With r²SCAN, we obtain for MoIr in R-3m a cell volume per atom of 15 Å³ per atom. Experiment gives MoIr (Pmma) a volume of 14.64 Å³/atom (diffraction).
With PET-OMAD-S (machine-learned potential), we obtain for WMoGe2Si2 in C2/m a cell volume per atom of 14 Å³ per atom.
With PET-OMAD-S (machine-learned potential), we obtain for InBN2 in P3m1 (at 6 gigapascals) a cell volume per atom of 10 Å³ per atom.
Calculations on Ti2SiGe3 in P3m1 with PET-MAD-S 1.6 (machine-learned potential) (remark: doubtful: it relaxed to a cell whose proportions differ from the given one's by over 8%) yield a cell volume per atom of 23 Å³ per atom.
With PBE, we obtain for Mg3B5C in Amm2 ((010) biaxial strain, ε = -2.4%) a cell volume per atom of 9 Å³ per atom.
Calculations on MoSSe in P-3m1 with LDA yield a cell volume per atom of 19 Å³ per atom.
With PET-MAD-S 1.6+D3(BJ) (machine-learned potential), we obtain for 3C-silicon carbide in F-43m ((001) biaxial strain, ε = -2%) a cell volume per atom of 10 Å³ per atom. Experiment gives unstrained SiC (F-43m) a volume of 10.35 Å³/atom (diffraction).
With GFN1-xTB (tight binding), we obtain for fcc copper (+1.6% uniaxial strain parallel to [111]) a cell volume per atom of 14 Å³ per atom. As measured, unstrained Cu (Fm-3m) has a volume of 11.79 Å³/atom (293 K, diffraction).
With PET-OMat-S (machine-learned potential), we obtain for NaHgCl2 in P4/mmm a cell volume per atom of 26 Å³ per atom.
With SevenNet-l3i5+D3(BJ) (machine-learned potential), we obtain for lithium gallate in P4/mmm (-1.6% uniaxial strain parallel to [001]) a cell volume per atom of 8 Å³ per atom. As measured, unstrained LiGaO2 (Pna21) has a volume of 10.75 Å³/atom (diffraction).
Calculations on Ta3Hg in Pm-3m with PBE yield a cell volume per atom of 18 Å³ per atom.
Calculations on RuNiSi4 in R-3m (at 6 gigapascals) with PET-OMat-S (machine-learned potential) yield a cell volume per atom of 14 Å³ per atom.
Calculations on Mo3InSe3 in P6_3/m with PBE yield a cell volume per atom of 23 Å³ per atom.
Calculations on SiGe3 in P-4m2 ((001) biaxial strain, ε = -2%) with Tersoff (force field) yield a cell volume per atom of 21 Å³ per atom.
With PBE, we obtain for Fe11Ni in P-6m2 (remark: doubtful) a cell volume per atom of 10 Å³ per atom.
Calculations on WTaAg2 in Imm2 (at 3 gigapascals) with r²SCAN yield a cell volume per atom of 17 Å³ per atom.